DFT results

- K4Mg4As2BiSb in I4mm: r2SCAN meta-GGA computed VBM–CBM gap 1.37 eV
- ZrSe2 in R-3m, sheet, 2 layers: N12-SX computed VBM–CBM gap 1.12 eV [measured: ZrSe2 (P-3m1): band gap 1.1 eV (film, doped, 1 layer, 300 K, ARPES)]
- La2NiRuO6 in P21/c: HSE06 hybrid DFT computed VBM–CBM gap 1.75 eV
- Ta6Fe7 in R-3m: DFT (PBEsol) computed VBM–CBM gap 0.00 eV
- Th2N2Se (11-20) in P-3m1, 4.0 Å film: mBEEF computed VBM–CBM gap 1.91 eV
- ScSbS3 in P2_1/m: rev-vdW-DF2 computed VBM–CBM gap 0.73 eV
- ordered Na0.75Li0.25BeSb in I4mm: HSE06 hybrid DFT computed VBM–CBM gap 1.15 eV
- MgBi2F12 in P-1: HSE12s computed VBM–CBM gap 5.32 eV
- AuAg in Imma: r2SCAN meta-GGA computed VBM–CBM gap 0.00 eV
- Sc2TiMnSi2 in P-4m2: PBEsol+DMFT computed VBM–CBM gap 0.00 eV
- PdIn, (001) slab, about 10 Å thick, with Cd for the outermost In: HSE06 hybrid DFT computed VBM–CBM gap 0.00 eV
- V5Mo3 (110) in P4/mmm, 10.7 Å film: HSE06 hybrid DFT computed VBM–CBM gap 0.00 eV